Calculated properties

Q: What does HSE06@PBE give for perovskite MgKF3 (uniaxial [110] strain of +3%)?
A: The theoretical min. direct gap is 9.619 eV.

Q: What does PBE0 give for SnSi5Ge6 (P3m1) (+3% biaxial strain in the (0001) plane) (remark: doubtful: the step to a band edge, which was taken from another method's bands, may not hold here)?
A: The theoretical bandgap energy is 0.00 eV.

Q: What does PBEsol give for SiGe (I-4m2) (-2.4% biaxial strain in the (001) plane)?
A: The unit-cell edge length a is 3.829 Å, the cell length c is 16.92 Å, the theoretical density is 4.045 g/cc, the mean nearest-neighbor separation is 2.367 Å, the shortest Si nearest-neighbour distance is 2.347 Å and the longest Si–X distance (X = first-shell neighbor) is 2.376 Å.

Task: estimate the r2SCAN+rVV10 result for a two-dimensional crystal of ReWSe4 (+1.2% in-plane biaxial strain).
Answer: work function φ 4.98 eV

Q: What does PBE give for MgCo2Sn2S2 (C2/m)?
A: The average DOS within approximately ±0.2 eV of the Fermi level is 0.483 states/eV per atom, the spin polarization near EF is 5.71 % and the largest on-site spin moment is 0.476 μB.

Q: What does PET-OMat-S (machine-learned potential) give for MoTi3Si4 (Pmmm, #47) (-1.5% (010) biaxial strain)?
A: The lowest zone-center optical phonon frequency (negative if imaginary) is -54.59 1/cm.

Q: What does PET-OMAD-S (machine-learned potential) give for PbCd5Se6 (P-3m1, #164)?
A: The volume per atom is 23.3 Å^3/atom.

Task: estimate the PET-OMat-S (machine-learned potential) result for Sn2Cu3Ag3 (Pm, #6).
Answer: heat of formation 0.05 eV per atom

Q: What does PBE give for D03 Fe3Si?
A: The average DOS within approximately ±0.2 eV of the Fermi level is 0.748 states/eV per atom, the average Fermi velocity is 2.599 10⁵ m/s, the spin polarization near EF is -12.16 %, the largest on-site spin moment is 2.509 μB, the ħω_p (directional average) is 3.977 eV and the direction-averaged ρλ is 10.76 10⁻¹⁶ Ω m².
When Fe3Si (Fm-3m) is measured, the ordered moment is 1.2 μB (for Fe).

Q: What does PBEsol give for CuRh (P-6m2, #187) (-2% (0001) biaxial strain) (remark: doubtful)?
A: The net magnetic moment μ is 0.00 μB per atom.

Task: estimate the HSEsol result for Ti2BiKO6 (Fm-3m, #225).
Answer: theoretical bandgap energy 2.67 eV
When K0.5Bi0.5TiO3 (alloy, P4mm) is measured, the optical gap is 3.01 eV (ceramic, direct-gap Tauc plot, UV-visible Tauc plot).

Q: What does PBEsol give for Zn2ScAu (Fm-3m, #225)?
A: The volume per atom is 15.7 Å^3/atom.

Q: What does MACE-MPA-0 (machine-learned potential) give for beta-AlLi (biaxially strained by +2% in the (111) plane, cell otherwise fixed) (remark: without LO-TO splitting)?
A: The highest phonon wavenumber at q = 0 (without LO–TO splitting) is 355 1/cm.

Q: What does PBE give for alpha-Sn (Fd-3m, #227) (uniaxial [001] strain of +1.6%) (remark: without LO-TO splitting)?
A: The highest phonon wavenumber at q = 0 (without LO–TO splitting) is 180 1/cm.
In the lab, Sn (diamond cubic (alpha-Sn), Fd-3m) shows a highest zone-centre phonon of 198 cm⁻¹ (film, 300 K, Raman spectroscopy).

Q: What does GFN1-xTB (tight binding) give for NiCo3Si8 (C2/m, #12) (+3% (100) biaxial strain)?
A: The volume per atom is 14.4 Å^3/atom.

Task: estimate the LDA result for GaAlCo2 (Fm-3m, #225).
Answer: volume per atom 11.1 Å^3/atom

Q: What does rev-vdW-DF2 give for Ge2SSe (Pmn21, #31) (-1.5% (010) biaxial strain)?
A: The longest S–X distance (X = first-shell neighbor) is 2.478 Å.

Task: estimate the PBEsol result for Ni9Fe2Mn (P4/mmm, #123) (+0.8% (001) biaxial strain).
Answer: net magnetic moment μ 1.20 μB per atom

Q: What does PBE0@PBE give for bayerite H3AlO3 (-1% (100) biaxial strain)?
A: The theoretical min. direct gap is 8.335 eV.

Task: estimate the PBE result for Ga3InAs2Sb2 (Cmm2, #35) (-1% (001) biaxial strain).
Answer: longest In–X distance (X = first-shell neighbor) 2.784 Å and strain along the (001) plane normal 0.896 %

Q: What does r2SCAN give for ferroelectric LiTaO3 (R3c) (-1.5% uniaxial strain along [11-20])?
A: The reciprocal of the direction-averaged inverse hole effective mass is 1.867 m_e, the energy relative to the unstrained structure is 1.575 meV per atom and the uniaxial stress σ (positive in tension) is -3.196 GPa.

Q: What does PBE+D3(BJ) give for WMo3S8 (P-6m2) (-1% biaxial strain in the (0001) plane)?
A: The theoretical bandgap energy is 0.80 eV.

Task: estimate the PBE result for Al2GaInN4 (P-4m2, #115).
Answer: bulk modulus K 168 GPa

Q: What does PBEsol give for Co2Fe5 (C2/m, #12)?
A: The average DOS within approximately ±0.2 eV of the Fermi level is 0.696 states/eV per atom, the spin polarization near EF is -14.87 % and the largest on-site spin moment is 2.534 μB.